| Crystal | Symmetry | System | Theory | Remark | WF [eV] | observed |
|---|---|---|---|---|---|---|
| Ti2BC | P21/m | (100) surface, 13.1 Å film | rev-vdW-DF2 | - | 3.47 | - |
| fcc copper | - | (110) facet, 6.3 Å film | DFT-PBEsol | - | 4.46 | work function 4.5 eV (single crystal, (110) face, angle-resolved photoemission) |
| Mo2Ti2CN | I-4m2 | (100) facet, 8.5 Å film | DFT-r2SCAN | - | 3.88 | - |
| titanium zirconium nitride (TiZrN2) | P4/mmm | (110) facet, 8.8 Å film | DFT-PBEsol | - | 2.38 | - |
| CuAl3 intermetallic | P4/mmm | (110) facet, 5.9 Å film | DFT-PBEsol | - | 4.55 | - |
| GeSi4C | Imm2 | (010) surface, 5.4 Å film | DFT-PBEsol | - | 5.11 | - |
| calcium bismuth oxide (Ca4Bi2O) | I4/mmm | (100) facet, 11.7 Å film | DFT-PBEsol | - | 3.32 | - |
| cobalt nickel arsenide (CoNiAs2) | P-3m1 | (11-20) facet, 3.6 Å film | DFT-PBEsol | - | 4.83 | - |
| CSi3 | P3m1 | (11-20) facet, 5.1 Å film | DFT-PBEsol | - | 5.14 | - |
| vanadium hafnium silicide (V2HfSi) | Fm-3m | (110) facet, 6.5 Å film | DFT-PBEsol | doubtful | 4.27 | - |
| GaTe | - | neutral Ga vacancy (site 3 of 3) in a sheet, 36-atom cell | DFT-PBEsol | - | 5.14 | - |
| WMo5 intermetallic | P2/m | (100) facet, 5.4 Å film | DFT-PBEsol | - | 4.06 | - |
| NbC | - | (001) film, about 11 Å thick | DFT-r2SCAN | - | 3.63 | - |
| hafnium vanadium sulfide (HfVS4) | P2/m | 2D sheet, 2 layers | PBE+D3(BJ) | - | 5.86 | - |
| vanadium diselenide | P-3m1 | 2D sheet, 4 layers | DFT (LDA) | not the ground state; doubtful | 5.31 | VSe2 (P-3m1): work function 5 eV (film, 1 layer, 300 K, synchrotron photoemission) |
| lead tin antimonide (PbSnSb2) | P-6m2 | (11-20) facet, 5.1 Å film | DFT (LDA) | - | 4.60 | - |
| B20 cobalt monosilicide | P2_13 | (001) facet, 8.9 Å film | DFT (LDA) | - | 4.73 | CoSi (P213): work function 4.87 eV (polycrystal) |
| ZrVAs2Cl2 | Pm | sheet, 1 layer | PBE+D3(BJ) | doubtful | 4.93 | - |
| tin monoxide | - | In replacing Sn (InSn) in a sheet, 12.5% In | DFT-PBE | - | 4.59 | - |
| HfTiSi2 | P21/m | (010) surface, 7.4 Å film | DFT-PBE | - | 3.74 | - |
| nickel | - | (0001)-oriented slab, about 12 Å thick | DFT-PBEsol | - | 5.23 | - |
| Mn3Sn intermetallic | P6_3/mmc | (0001) facet, 4.3 Å film | DFT (LDA) | - | 4.45 | - |
| Ta3CN2 | Amm2 | (010) facet, 13.8 Å film | PW91 | - | 4.55 | - |
| hafnium carbide | - | (001)-oriented slab, about 12 Å thick, with W for the outermost Hf | DFT-PBE | - | 3.94 | - |
| MoRu | P-6m2 | (11-20) surface, 6.9 Å film | DFT-PBE | - | 4.13 | - |
| TaCu intermetallic | R-3m | (11-20) facet, 5.5 Å film | DFT-PBEsol | - | 3.74 | - |
| cobalt nickel boride (CoNiB2) | Amm2 | (010) facet, 7.2 Å film | DFT-PBE | - | 4.92 | - |
| PtIrGeSi | P2_1/m | (010) facet, 7.3 Å film | DFT-PBE | - | 4.75 | - |
| D023 ZrAl3 | I4/mmm | (100) surface, 8.0 Å film | DFT-r2SCAN | - | 4.33 | ZrAl3 (phase not stated): work function 3.31 eV (1400 K, approximate) |
| tantalum tungsten silicide (TaWSi4) | Cmmm | (010) facet, 11.9 Å film | DFT-PBE | - | 4.43 | - |
| MoGeSi | I4mm | (110) facet, 11.5 Å film | DFT-PBE | - | 4.18 | - |
| B2 cobalt aluminide | - | (110) facet, 8.0 Å film | DFT (LDA) | - | 5.02 | - |